Computed values

Q: What does r²SCAN+U give for Sr2NiPtO6 in C2/m, No. 12?
A: The formation energy from the elements is -1.8 eV/atom.

Task: estimate the a learned potential, on a structure that the potential relaxed and DFT didn't result for Li3VO4 in I-42m, No. 121.
Answer: V_MLIP (MLIP-relaxed geometry, not DFT-relaxed) 10.44 Å^3/atom, MLIP formation energy (MLIP-relaxed structure, no DFT relaxation) -2.508 eV/atom and energy relative to competing phases from a machine-learning potential, on a geometry optimized with the potential but not with DFT 19 meV atom⁻¹
Measurements on Li3VO4 (Pmn21) find a volume of 10.65 Å³/atom (diffraction).

Task: estimate the r²SCAN+rVV10 result for Tl2CuPdCl6 in P21/m.
Answer: net magnetization 0.0 Bohr magnetons per atom

Q: What does r²SCAN+U give for FeSiF6 in C2?
A: The mass density is 3.78 g/cc and the energy above the convex hull of competing phases is 17 meV atom⁻¹.

Task: estimate the r²SCAN+D3 result for ZrNI in P2_1/m, No. 11.
Answer: net magnetization 0.0 Bohr magnetons per atom

Task: estimate the DFT-r2SCAN result for W2Co2NiSi in Cmcm, No. 63.
Answer: formation energy from the elements -0.2 eV/atom

Task: estimate the a study of an altermagnet's splitting in HSE06 (with r²SCAN's k-mesh correction) result for V(OH)F in Cc, No. 9.
Answer: average altermagnetic spin splitting (HSE06) 0.086 eV

Q: What does r²SCAN+rVV10 give for KInBr2 in Fm-3m, No. 225?
A: The mass density is 4.28 g/cc, the energy above the convex hull of competing phases is 47 meV atom⁻¹ and the atomization energy per atom is 2.95 eV/atom.

Task: estimate the DFT-HSE06 result for CsNa5P2 in P3m1, No. 156.
Answer: Heyd–Scuseria–Ernzerhof (HSE06) energy gap Eg 0.56 eV

Q: What does DFT-r2SCAN give for Na2TlBSe4 in I-4?
A: The mass density is 4.62 g/cc, the energy above the convex hull of competing phases is 44 meV atom⁻¹ and the atomization energy per atom is 3.22 eV/atom.

Task: estimate the PBEsol+DMFT at 600 K result for orthorhombic LaFeO3 (double counting: following, kelvin: 600).
Answer: relative DMFT spectral weight of the magnetic ions at the poorer gap edge (taken as 0 for no gap or a gap set by a wide band) 46 %

Q: What does DFT-PBE give for Be2B3 in R-3m, No. 166?
A: The mass density is 2.34 g/cc, the energy above the convex hull of competing phases is -4 meV atom⁻¹, the atomization energy per atom is 5.26 eV/atom and the DOS at EF is 0.11 per eV per atom.